DFT (r2SCAN) predicts that orthorhombic SnZnO2 (Pnnm, No. 58) has a net magnetic moment of 0.00 μB/atom.
DFT (r2SCAN) gives the (01-12) surface of ScFeOs2Al2 (P-3m1) a surface energy of 2.00 J/m2.
DFT (LDA) predicts that Ir2Nb9N8 (R3m) has a formation energy of -1.31 eV/atom.
DFT (r2SCAN) gives triclinic VSn2La12NaO24 (P1, No. 1) a density of 5.70 g/cm³, an energy above competing phases of 110 meV/atom and a cohesive energy of 6.42 eV/atom.
As measured, ScLiSiO4 (Pnma) has a volume of 10.70 Å³/atom (diffraction). DFT (r2SCAN) gives olivine-type ScLiSiO4 a volume of 10.7 Å³/atom.
r²SCAN+rVV10 gives orthorhombic TiMg4Na (Pmma, No. 51) a largest atomic moment of 1.24 μB, a magnetisation of 0.00 T, a size of the spin polarisation at Fermi level of 0.00 % and a lead of parallel spins over the best other order of -4 meV per magnetic atom.
Measurements on GeS (Pnma) find a volume of 20.54 Å³/atom (diffraction). optB86b-vdW gives GeS (P-3c1) a volume of 22.4 Å³/atom.
DFT (r2SCAN) gives hexagonal GaCo5Sb2 (P63mc, No. 186) a density of 8.47 g/cm³, an energy above competing phases of 201 meV/atom, a cohesive energy of 3.84 eV/atom and a states at Fermi level of 0.45 per eV per atom.